{"compound": "Ca1 F2 H3 La1", "space_group": "P-4m2", "method": "GGA-PBEsol", "crystallographic density Dx [g cm⁻³]": 4.37, "energy above the lowest-energy combination of other phases [meV/atom]": 99}
{"compound": "spinel MgRh2O4", "space_group": "Fd-3m", "method": "r²SCAN+rVV10", "crystallographic density Dx [g cm⁻³]": 6.31, "energy above the lowest-energy combination of other phases [meV/atom]": 13, "cohesive energy Ec [eV/atom]": 5.06}
{"compound": "ordered TiSe0.75S0.25", "space_group": "P-6m2", "method": "r²SCAN", "cell volume per atom [Å³/atom]": 17.4}
{"compound": "B6 Os1 Re1 Ru1", "space_group": "P-3m1", "system": "(01-13) surface", "method": "r²SCAN", "specific surface energy [J/m2]": 3.07}
{"compound": "GdTiO3", "space_group": "Pnma", "method": "r²SCAN", "largest atomic magnetic moment [μB]": 6.80, "magnetization [T]": 1.19, "energy gain of the FM state over the most stable alternative spin configuration [meV per magnetic atom]": -35, "lab value": "saturation moment per atom 1.216 μB (single crystal, 5 K, vibrating-sample magnetometry at 9 T)"}
{"compound": "Os5 Sc1 Zr4", "space_group": "C2/m", "method": "r²SCAN", "crystallographic density Dx [g cm⁻³]": 13.05, "energy above the lowest-energy combination of other phases [meV/atom]": -3, "cohesive energy Ec [eV/atom]": 7.36, "electronic density of states at the Fermi level N(EF) [per eV per atom]": 0.21}
{"compound": "brannerite-type CdV2O6", "method": "r²SCAN+U", "crystallographic density Dx [g cm⁻³]": 4.81, "energy above the lowest-energy combination of other phases [meV/atom]": -11, "lab value": "density 4280 kg/m³"}
{"compound": "Co1 Fe2 Ni5", "space_group": "I4/mmm", "system": "(112) surface", "method": "r²SCAN", "specific surface energy [J/m2]": 2.64}